Simulation summary

Compound; Symmetry; Case; experiment; Functional; Remark; Result
FeAl; Pm-3m; (110) surface, 4.1 Å film; -; MEAM (force field); -; E_surf 1.55 J/m^2
YCl; R-3m; sheet, 2 layers; -; vdW-DF-C09; -; density of states N(E) averaged over approximately E_F ± 0.2 eV 1.602 states/eV per atom
InGaPAs; P1; neutral As antisite on the In site (next to 3 As and 1 P), 24-atom cell, from the pure elements; -; PBE; doubtful; energy of formation 1.45 eV
boron arsenide; P63/mmc; C-on-As substitution, 1 in 24; -; LDA; -; energy of substitution 0.59 eV
Ga2B2SbP3; Fmm2; -; -; PET-OMat-S (machine-learned potential); -; "polycrystalline longitudinal elastic wave velocity v_l 6.213 km s⁻¹; polycrystalline shear wave velocity 3.594 km s⁻¹; elastic Debye temperature θ_D 457.2 K"
NbC; P63/mmc; -; NbC (Fm-3m): volume = 11.16 Å³/atom (diffraction); PET-OMAD-S (machine-learned potential); -; volume per atom 10.9 A^3/atom
CuAu-ordered InGaSb2; P-4m2; -; -; PBE+D3(BJ); -; volume per atom 32.2 A^3/atom
MgAg3; I4/mmm; -; -; PBE+D3(BJ); -; density of states N(E) averaged over approximately E_F ± 0.4 eV 0.275 states/eV per atom
ordered PbS0.5Se0.5; P3m1; -; PbS0.5Se0.5 (alloy, Fm-3m): band gap = 0.33 eV (300 K); HSE06; -; computed smallest direct gap 0.427 eV
carbon; R-3m; isolated sheet, 1 layer; -; rev-vdW-DF2; -; energy of cleavage 0.33 J/m^2
In2Ga2Se3Te; P3m1; neutral Te self-interstitial, 32-atom cell, from the pure elements; -; PBE+D3(BJ); -; energy of formation 1.93 eV
ZnCd4HgS6; Pm; -; -; WC; doubtful: it includes the strain energy of another functional's geometry; energy of mixing ΔE_mix (reference states: Cd5HgS6 and Zn5HgS6, both in space group Pm) 6.626 meV atom⁻¹
tungsten trioxide; P4/nmm; neutral H interstitial, 32-atom cell; -; PBE; -; total spin moment per cell 1 Bohr magnetons
NbRu2Al; P4/mmm; -; -; PBE; -; "lattice parameter a 3.114 angstrom; c 6.099 angstrom; theoretical density 9.040 g/cm³; average nearest-neighbor distance 2.669 angstrom; closest atom–atom distance 2.659 angstrom"
tetragonal chromium monoboride; I41/amd; (110)-oriented surface, 4.1 Å film; CrB (Cmcm): work function = 3.02 eV (extrapolated to 0 K from linear high-temperature dependence); r2SCAN+rVV10; doubtful; WF 5.10 eV
Bi2InSbS2Te4; Pm; isolated sheet, 3 layers; -; r2SCAN+D4; doubtful; E_vac − E_CBM 4.37 eV